Calculated properties

Sc2O3 (R3m), -2.4% uniaxial strain along [11-20] by rigid-ion Morse (force field) → volume 13 Å³/atom; vs experiment: unstrained Sc2O3 (Ia-3): volume 11.89 Å³/atom (296 K, diffraction)
Ag$_8$LuCsSb$_4$ (C2/m) by PET-OMAD-S (machine-learned potential) → volume 23 Å³/atom